Calculated properties

Sr2Bi2O5 (No. 62), on the r2SCAN structure; r²SCAN0; computed Eg (direct): 4.22 eV
β-magnesium molybdate; BEEF-vdW, with its ensemble's spread; heat of formation: -2.36 eV atom⁻¹ [lab value: formation enthalpy -329.9 kcal/mol (298 K)]
Tl-2212 (TBCCO-2212); B3LYP; computed Eg (direct): 1.98 eV
perovskite holmium orthocobaltite; revPBE; volume per atom: 10.6 Å3/atom [lab value: volume 10.27 Å³/atom (diffraction)]
Rb2CuVS4 (No. 70); r²SCAN+rVV10; volume per atom: 25.9 Å3/atom [lab value: volume 26.55 Å³/atom (293 K, diffraction)]
B1 strontium monoselenide; r²SCAN+D3; electronic contribution to the dielectric constant: 4.72 [lab value: electronic permittivity 4.8 (rock-salt)]
double perovskite cesium sodium iron chloride (No. 225); PBE (remark: in its own antiferromagnetic order); net magnetization: 0.00 Bohr magnetons per atom
CaC2-type potassium hyperoxide; revTPSS (remark: in its own antiferromagnetic order); net magnetization: 0.00 Bohr magnetons per atom
thallium tetrathiophosphate (No. 62), on the r2SCAN+rVV10 structure; r²SCANh; computed Eg (direct): 2.74 eV [lab value: band gap 2.0 eV (from S K emission and absorption edges, error 0.2 eV, X-ray emission and absorption)]
delta-TiH2 (Fm-3m); PBE+D3; cell length a: 4.356 Å [lab value: a = 4.448 Å (CaF2 type)]
CeSn3 (No. 221); vdW-DF-cx; cell length a: 4.656 Å [lab value: a = 4.71 Å (L1_2)]
Sr3Cr2O8 (No. 166); PBEsol; net magnetization: 0.15 Bohr magnetons per atom [lab value: Sr3Cr2O8 (monoclinic, orbitally ordered, C2/c): saturation moment per atom 0.1515 μB (single crystal, in a saturating field, 1.5 K, pulsed high-field magnetisation)]